Simulation summary

PBEsol run on Li2SiO3 [Cmc2_1, No. 36] finished: volume = 9.8 Å³/atom [expt.: volume = 9.83 Å³/atom (298 K, diffraction)]
PBEsol run on Cu4ScLa [P6/mmm, No. 191] finished: volume = 17.4 Å³/atom
PET-MAD-S 1.6 (machine-learned potential) run on Ge2SnSi2C3 [P1, No. 1] finished: volume = 14.4 Å³/atom
LDA run on Al4SrBaO8 [P1, No. 1] finished: volume = 13.8 Å³/atom
PBEsol run on SnAu2BaSe2S2 [C2, No. 5] finished: volume = 26.9 Å³/atom
MACE-MPA-0 (machine-learned potential) run on TiHfMgO5 [Cmc2_1, No. 36] finished: volume = 12.6 Å³/atom
MS-PBEl run on Bi2Mg4Ba4SbAsH4 [Pm, No. 6] finished: volume = 26.2 Å³/atom
r2SCAN run on Bi3SbO2S4 [Cm] finished: volume = 23.7 Å³/atom
vdW-DF-C09 run on Zn3CuIr2 [P2/m, No. 10] finished: volume = 13.2 Å³/atom
r2SCAN+D3(BJ) run on Ge3SSe5 [P31m] finished: volume = 22.3 Å³/atom
PET-OMat-S (machine-learned potential) run on Ca2ZnCu11Ge4 [I4/mmm] finished: volume = 15.3 Å³/atom
PBEsol run on SrBa5S4O2 [C2/m, No. 12] finished: volume = 27.2 Å³/atom
PBEsol run on Al4Cu3 [R-3m, No. 166] finished: volume = 13.7 Å³/atom
SevenNet-l3i5 (machine-learned potential) run on Sn2Ti6O [Fm-3m, No. 225] finished: volume = 16.2 Å³/atom
r2SCAN run on Ru5NiCo2Ge2Si6 [P1, No. 1] finished: volume = 12.6 Å³/atom
MACE-MPA-0 (machine-learned potential) run on Al4In3P2As5 [Cm, No. 8] finished: volume = 25.0 Å³/atom